Simulation summary

With DFT-PBEsol, we obtain for tetragonal Fe$_2$Sr$_3$O$_4$Br$_2$ (I4/mmm) (fixed Sr$_3$Fe$_2$O$_4$Cl$_2$ cell) a DOS near E$_F$ (about ±0.4 eV) of 0.380 states/eV per atom, a spin polarisation in the vicinity of the Fermi level of -68.60 % and a maximum atom-resolved spin moment of 2.826 μB.

With BEEF-vdW, we obtain for monoclinic SnHf$_2$Te$_6$ (C2/m) (fixed Hf$_2$VTe$_6$ cell) a calculated bandgap of 0.0 eV.

With EAM (force field), we obtain for hexagonal Ni$_7$Mo (P$\bar{6}$m2) (under biaxial strain of -1% in the (0001) plane) a mean atomic volume of 11 Å^3/atom.

Calculations on cubic InAuNi$_2$ (Pm$\bar{3}$m) with DFT-r2SCAN yield a density of 12.35 g/cc, a mean nearest-neighbour distance of 2.656 Å and a cell parameter a of 6.135 Å.

Calculations on rhombohedral Pt$_3$Sc$_2$Mg$_2$ (R$\bar{3}$m) (under biaxial strain of -3% in the (0001) plane) with DFT-PBEsol yield a mean atomic volume of 18 Å^3/atom.

With mBJ, we obtain for tetragonal AgK$_5$O$_2$Te (P4/mmm) a conduction-band effective mass of 0.77 mₑ.

With DFT-PBEsol, we obtain for MnCr2SiSe6 (R3) a mean atomic volume of 19 Å^3/atom.

Calculations on monoclinic BiAu$_5$ (P2/m) with WC yield a K$_0$ of 155 GPa.

Calculations on UCo2Ni2In (P-4m2) with r2SCAN+rVV10 yield a DOS near E$_F$ (about ±0.4 eV) of 1.036 states/eV per atom and a relative energy vs. Imm2 ordering of -2.887 meV/atom.

Calculations on orthorhombic C$_2$H$_6$Cl$_5$TaTe (Cmc2$_1$) with HSE06+D3(BJ) yield a mean atomic volume of 17 Å^3/atom. Experimentally, it has a volume of 17.25 Å³/atom (100 K, diffraction).

Calculations on hexagonal NiTa$_6$As$_2$ (P$\bar{6}$2m) with DFT-HSE06 yield an enthalpy of formation of -0.4 eV/atom.

Calculations on trigonal Bi$_8$Ru$_4$PdNi$_3$ (P$\bar{3}$m1) with PET-OMat-S (machine-learned potential) yield a second-order elastic constant C$_{44}$ of 51.13 GPa, a Poisson's ratio ν$_H$ in the Hill approximation of 0.333, a speed of sound (longitudinal, polycrystalline) of 3.586 km s⁻¹, a transverse sound velocity v$_t$ of the polycrystalline aggregate of 1.794 km s⁻¹ and a θ$_D$^el of 217.4 K.

With DFT-r2SCAN, we obtain for La2NiAs (Pnma) a K$_0$ of 63 GPa.

With PBEsol+DMFT, we obtain for tetragonal Nb$_3$C$_2$ (P4/mbm) a largest screened d-shell local moment in the paramagnetic phase of 0.094 μB, a maximum short-time (τ = 0) d-shell moment of 1.681 μB and an effective mass enhancement of 1.072.

With DFT-r2SCAN, we obtain for Lu3O8 (P-62m) (on the lattice of U3O8) a DOS near E$_F$ (about ±0.4 eV) of 1.670 states/eV per atom.

With DFT-PBEsol, we obtain for scheelite hafnium germanate (under biaxial strain of +1.2% in the (110) plane) a median of the optical transition energies of 9.091 eV, a strain energy of 3.022 meV/atom and an average of the two in-plane principal stresses (tension taken as positive) of 4.249 GPa.

Calculations on cubic Ni$_3$FeS$_4$ (P$\bar{4}$3m) with PET-OMat-S (machine-learned potential) yield a lowest optical phonon frequency at Γ (imaginary shown as negative) of 108.0 cm-1.

With MS2, we obtain for LaAu2Hg2 (I4/mmm) a DOS near E$_F$ (about ±0.2 eV) of 0.479 states/eV per atom.

Calculations on trigonal Mo$_2$TiSi$_3$C$_6$ (P3m1) with PET-OMat-S (machine-learned potential) yield an enthalpy of formation of 0.0 eV/atom.

With r2SCAN+rVV10, we obtain for trigonal Ta$_2$MoSe$_3$Te$_3$ (P3m1) (fixed MoPt$_2$Se$_3$Te$_3$ cell) a mean nearest-neighbour distance of 2.681 Å and an average of the 6 shortest interatomic distances from the Ta site of 2.668 Å.

Calculations on CuInSe2 (Cmmm) (P2/m order with 67% unlike pairs) with DFT-PBEsol yield a density of 6.697 g/cc and a mean nearest-neighbour distance of 2.500 Å. Experimentally, CuInSe2 (chalcopyrite, I-42d) has a density of 5.77 g/cm³.

Calculations on LaAlO3 (P21/m) with MACE-MPA-0 (machine-learned potential) yield a mean atomic volume of 14 Å^3/atom. In the lab, LaAlO3 (Pm-3m) shows a volume of 11.11 Å³/atom (diffraction).

Calculations on trigonal ZrTi$_4$Se$_{10}$ (P$\bar{3}$m1) with DFT (LDA) (remark: doubtful: it includes the strain energy of another functional's geometry) yield an enthalpy of formation of -1.2 eV/atom.

With DFT-r2SCAN, we obtain for tetragonal PbIrBa (P4/nmm) (at p = 6 GPa) a mean atomic volume of 26 Å^3/atom.